Formula; Space group; System; Functional; Remark; Result; observed
MgZn2Te3; P3m1; neutral Te vacancy (next to 1 Mg and 3 Zn), 24-atom cell, from the pure elements; PBE+D4; doubtful: it includes the strain energy of another functional's geometry; formation energy 3.1 eV; -
TiW₂; Fmmm, no. 69; -; GGA-PBEsol; -; "lattice constant a 3.139 Å; lattice constant b 4.491 Å; lattice constant c 13.34 Å; density 14.67 g/cm³; mean distance to the nearest neighbour 2.711 Å; shortest distance between two atoms 2.700 Å"; -
norsethite BaC₂MgO₆ (11-20) surface; R-3m, no. 166; film thickness 5.0 Å; HSE06@PBE; -; calculated band gap 5.8 eV; -
Ga3As2Sb; Imm2; (010) surface, 18.8 Å film; HSE06+D3(BJ); -; calculated smallest direct gap 1.053 eV; -
CuZr2; I4/mmm; Au substituting for Cu, 1 in 9; GGA-PBEsol; -; "lattice constant a 3.199 Å; lattice constant c 11.12 Å; mean distance from the doped site to its 12 nearest neighbours 2.980 Å; change in volume per atom 1.250 %"; -
InN₂Sc (010) surface; C2/m, no. 12; film thickness 8.1 Å; r²SCAN; -; ionization potential 4.2 eV; -
Ru; Fm-3m; -; GGA-PBEsol; -; "density of states within about 0.2 eV of the Fermi level 1.092 states/eV per atom; mean Fermi velocity 6.756 10⁵ m/s"; -
HZO (HfZrO₄); Cmmm, no. 65; indium replacing zirconium, site fraction 1/4; GGA-PBEsol; -; "calculated widest gap near the Fermi level 3.581 eV; calculated gap between filled and empty levels 0.000 eV"; -
CGeSZn; I2₁2₁2₁, no. 24; iodine replacing sulfur, site fraction 1/8; GGA-PBEsol; -; substitution energy 2.2 eV; -
AlIn₃N₆Sc₂; Cm, no. 8; -; r²SCAN; -; volume 14 Å³/atom; -
GeO₂Sn; P4/nmm, no. 129; neutral interstitial hydrogen, in-plane strain: -0.75% biaxial, plane: (001), cell size: 32 atoms, μ_i = μ_i(pure element); r²SCAN+rVV10; doubtful: it includes the strain energy of another functional's geometry; formation energy 1.2 eV; -
CoFePt (100) surface; Imm2, no. 44; film thickness 6.6 Å; SevenNet-0 (machine-learned potential); -; surface energy 2.0 J/m2; -
PbSnSe2; R-3m; (11-20) surface, 8.5 Å film; HSEsol; -; ionization potential 4.9 eV; -
beta-TaNO; P21/c; (001) surface, 7.7 Å film; GGA-PBEsol; -; calculated band gap 1.8 eV; bulk TaNO (P21/c): band gap 2.4 eV (powder, diffuse reflectance)
A15 Ta3Si; Pm-3n; -; GGA-PBE; doubtful; density of states within about 0.4 eV of the Fermi level 0.887 states/eV per atom; -
H₂O₂Zn; -; neutral vacant hydrogen site in a sheet, cell size N_atoms = 35; HSE06@PBE; doubtful; ionization potential 5.4 eV; -
Al₂Si₂Sr; P-3m1, no. 164; lead replacing aluminum, site fraction 1/12; GGA-PBEsol; -; substitution energy 1.2 eV; -
CuTa (11-20) surface; R-3m, no. 166; film thickness 5.5 Å; RPBE; doubtful; density of states within about 0.2 eV of the Fermi level 0.900 states/eV per atom; -
AuCu I; -; -; GGA-PBE; -; density of states within about 0.4 eV of the Fermi level 0.303 states/eV per atom; -
beta-AlGaO₃; -; -; GGA-PBE; -; calculated smallest direct gap 3.042 eV; AlGaO3 (alloy, R-3c): band gap 6.45 eV (film, XPS energy-loss onset)
Sn2GeSi5; Cm; neutral Si vacancy (site 3 of 3), 32-atom cell, from the pure elements; PET-OMat-S (machine-learned potential); -; formation energy 1.7 eV; -
Ag₃Al₄; C2/m, no. 12; -; EAM (force field); "doubtful: it relaxed to a cell whose proportions differ from the given one's by over 8%; without LO-TO splitting"; highest zone-center phonon 271 cm-1; -
MoO₆W; P4/n, no. 85; neutral molybdenum-on-tungsten antisite defect, cell size N_atoms = 32; GGA-PBEsol; -; "mean outward shift of the defect site's first shell of neighbours -0.011 Å; largest shift of a host atom 0.018 Å"; -
Cd₃S₄Se₂Zn₃; P3m1, no. 156; silver replacing zinc (next to 4 S), site fraction 1/9; GGA-PBE; -; "lattice constant a 4.090 Å; lattice constant c 20.21 Å; mean distance from the doped site to its 4 nearest neighbours 2.570 Å; change in volume per atom 0.633 %"; -